When rhombohedral GeCl₃ (space group R3̄, rhombohedral) (at 2 GPa) is calculated with HSE06+D3, the lattice constant a is 6.057 Å, the lattice constant c is 20.41 Å, the density is 2.750 g/cm³, the mean distance to the nearest neighbour is 2.114 Å, the shortest distance from Ge to its first shell of neighbours is 2.114 Å and the longest distance from Ge to its first shell of neighbours is 2.114 Å.

Experimentally, Al2SiO5 (Pnnm) has a = 7.792, b = 7.896, c = 5.553 Å (back-reflection Weissenberg X-ray, on the paper's own axes) and a density of 3.18 g/cm³ (andalusite, printed as specific gravity). When orthorhombic Al₂SiO₅ (space group Pnnm, orthorhombic) is calculated with r²SCAN, the lattice constant a is 7.783 Å, the lattice constant b is 7.893 Å, the lattice constant c is 5.558 Å, the density is 3.152 g/cm³, the mean distance to the nearest neighbour is 1.701 Å and the shortest distance from Si to its first shell of neighbours is 1.620 Å.